formula  symmetry  case  method  remark  result  expt.
beta-Lu₂Si₂O₇  -  +3% biaxial strain in the (100) plane, other dimensions held  DD-RSH-CAM+SOC  -  theoretical smallest direct gap 8.466 eV  unstrained Lu2Si2O7 (C2/m): optical gap = 7.15 eV (10 K, exciton peak in synchrotron VUV luminescence excitation)
Si₂SeS₂  No. 9  -  GGA-PBEsol  -  hole mass (harmonic mean over directions) 1.041 m_e  -
Rh₄NiPtAl₆  No. 139  -  optB88-vdW  -  energy of formation -0.95 eV per atom  -
Ti₂InN  No. 160  -  LDA  -  density of states within about 0.2 eV of the Fermi level 0.594 states/eV per atom; mean Fermi velocity 2.515 10⁵ m/s  -
Be₂PdO₄  No. 65  -  GGA-PBEsol  -  mean electron mass 0.63 electron masses  -
ordered Mg₀.₂₅Cd₀.₂₅Hg₀.₅Te  No. 6  -  r²SCAN+D3(BJ)-ATM  without LO-TO splitting  top optical phonon 249 cm⁻¹  -
ZrV2S4Se2  P-3m1  -2.25% biaxial strain in the (0001) plane  HISS  -  largest spin moment on one atom 1.724 μB  -
ordered SrSi₁.₅Ge₀.₅O₅  No. 2  -  PBEsol+D3  -  mean electron mass 0.50 electron masses  -
TiCoAgCu  No. 99  at 8 GPa  r²SCAN  -  volume 13.1 Å³ per atom  -
CdAu₂Sn  No. 225  -  HSE06  -  energy of formation -0.04 eV per atom  -
MgAsO₃  No. 148  -  LDA  -  mean electronic relative permittivity 5.280; long-wavelength refractive index (mean over directions) 2.298; birefringence (extraordinary less ordinary index) -0.069  -
CaBiAsO₆  No. 149  -  MACE-MPA-0 (machine-learned potential)  -  lowest optical phonon at the zone centre (negative if imaginary) 106.1 cm⁻¹  -
ordered Ba₁.₅Sr₀.₅Ag₂Te₃  No. 8  -  r²SCAN  -  lowest optical phonon at the zone centre (negative if imaginary) 29.72 cm⁻¹  -
Cu₄TiTe₄  No. 121  -  GGA-PBEsol  doubtful  static permittivity 14.3  -
NiAs-type MgSe  P63/mmc  -  HSE06  -  theoretical smallest direct gap 3.409 eV  MgSe (zinc blende, F-43m): band gap = 4.05 eV (300 K)
Zr₂Si  No. 140  -  GGA-PBEsol  doubtful: two programs disagree under PBEsol  electron-phonon coupling constant λ 0.191  -
ordered RhCd₀.₅Hg₁.₅  No. 65  -  GGA-PBEsol  -  theoretical band gap 0.00 eV  -
half-Heusler TiPtGe  -  at 3 GPa  ωB97X  -  theoretical smallest direct gap 6.862 eV  -
Y₂ScIn₃Se₆  No. 12  -  GGA-PBEsol  doubtful: it relaxed to a cell whose proportions differ from the given one's by over 8%  volume 26.2 Å³ per atom  -
GaAlO₃  No. 161  -  GGA-PBEsol  -  bulk modulus 230 GPa  -
Mg2Ti2Au2AgZn  P-4m2  -  GGA-PBEsol  -  resistivity at 300 K 26.6 μΩ cm  -
trigonal Ge₂Bi₂Te₅  -  -  r²SCAN+rVV10  -  volume 31.1 Å³ per atom  -
Na₃AuS₂  No. 167  -  r²SCAN  without LO-TO splitting  top optical phonon 363 cm⁻¹  -
NaCdBi  F-43m  -  r²SCAN  -  density 6.403 g/cm³; mean distance to the nearest neighbour 3.072 Å; lattice constant a 7.096 Å; mean distance from the Bi site to its 8 nearest neighbours 3.072 Å  -
BaCu₂TiS₃Se  No. 1  -  PET-MAD-S 1.6 (machine-learned potential)  -  energy of formation -1.29 eV per atom  -
NbMo₄  No. 166  -  GGA-PBEsol  without LO-TO splitting  top optical phonon 251 cm⁻¹  -
Zr3Sb2  R-3m  -  HSE06  -  theoretical band gap 0.00 eV  Zr3Sb2 (phase not stated): band gap = 0 eV (a metal, no gap)
Pd₂CuAl  No. 139  -  GAM  -  density of states within about 0.2 eV of the Fermi level 0.388 states/eV per atom; mean Fermi velocity 7.329 10⁵ m/s  -
SrLaPSe  No. 160  +1.6% biaxial strain in the (0001) plane  revM06  -  theoretical band gap 3.00 eV  -
MnPd  No. 123  -  GGA-PBEsol  -  volume 14.2 Å³ per atom  volume = 14.84 Å³/atom (diffraction)
PtZn₂Ga  No. 194  -  PET-OMat-S (machine-learned potential)  -  bulk modulus 113 GPa  -
Ca₂Ge  No. 225  +0.75% biaxial strain in the (001) plane  GGA-PBEsol  -  volume 30.4 Å³ per atom  unstrained Ca2Ge (P63mc): volume = 31.39 Å³/atom (diffraction)